DFT results

Compound; Symmetry; Case; Theory; Remark; Calculated band gap E_g [eV]; lab value
magnesium selenide (MgSe); P42/mnm, #136; shear strain of +3.38% between the [001] and [110] directions; PBEsol+D3; -; 2.63; unstrained MgSe (zincblende, F-43m): band gap = 4.0 eV
MgCa2S3; Immm, #71; -; r2SCAN+SOC; -; 3.04; -
ZnO2; Pa-3; -4.5% biaxial strain in the (001) plane; DD-r2SCANH; -; 5.66; ZnO2 (Pa-3): band gap = 4.5 eV (nanostructure, optical measurement)
HfVSe2Te2; P-6m2, #187; -; HSE06; -; 0.00; -
Cd3ZnHgSe4Te; Cm, #8; -; HSE06; -; 1.16; -
CsKTe; P4/nmm; -; MVS; -; 3.10; -
MnSnNi10; C2/m, #12; -; HSEsol; -; 0.00; -
HfNiP; P63/mmc; -; LDA; -; 0.00; -
wurtzite-derived Mg2SbN3; Cmc21; -2.4% uniaxial strain along [001]; LAK; -; 2.28; -
TiAuAg2; I4/mmm, #139; -; HISS; doubtful: it relaxed to a cell whose proportions differ from the given one's by over 8%; 0.00; -
HfPd2; P6/mmm; -; HSE06; -; 0.00; -
Mg3ZnTe4; R-3m, #166; -; HISS+SOC; -; 0.32; -
GaAl5Sb5As; Cm; -; OFR2; -; 1.04; -
RbNaH2; Amm2, #38; -; RS-DDH; -; 4.56; -
In3GaAlAs5; R3m, #160; -; GW (G₀W₀@r2SCAN); -; 0.78; -
In4SnGeS2; I-4, #82; -; HSE06; -; 0.36; -
BaMg2SeS2; Immm; -; HISS; -; 3.10; -
β-GaS; P63/mmc; +2.25% uniaxial strain along [0001], other dimensions held; HSE06+D3(BJ); -; 2.59; unstrained GaS (P63/mmc): band gap = 2.5 eV
Mg4ScAg; P4/mmm, #123; -; HSE06; -; 0.00; -
Cs4Zn4As3P; Imm2, #44; -; GW (G₀W₀@r2SCAN); -; 1.12; -
Na3Sr3P2Sb; P-62m, #189; -; PBEsol; -; 0.87; -
HgCdC4N4S4; I-4, #82; -; HSE06; -; 3.60; band gap = 3.27 eV
Pb2MgSnTe4; P4mm, #99; -; TPSS; -; 0.37; -
MgGeN2; R-3m; -2% biaxial strain in the (10-10) plane; TASK; -; 3.87; MgGeN2 (Pna21): band gap = 4.28 eV (film, optical transmittance)
NbSnS2Se2; P-3m1, #164; +2.4% (0001) biaxial strain, out-of-plane dimension fixed; HSE06+D3(BJ); -; 0.00; -
Ca2CdI2Br4; C2/m, #12; -; DD-RSH-CAM; -; 5.00; -
B2NP; P-4m2, #115; -; GW (G₀W₀@r2SCAN); -; 2.33; -
alpha-silver aluminium oxide; -; shear strain of +3% between the [0001] and [11-20] directions; r2SCANh; -; 2.62; unstrained AgAlO2 (3-layer polytype, R-3m): band gap = 3.2 eV (powder, diffuse reflectance)
Li2TlBiO4; I-42m, #121; -; LDA; -; 1.09; -
Ge7Sn3; Imm2, #44; -; vdW-DF3-opt2; -; 0.00; -
Be2Au; Fd-3m; on the lattice of Be2Cu; SCAN; -; 0.00; -
HfCu3S4; P-43m; -; HSE12s+SOC; -; 0.00; -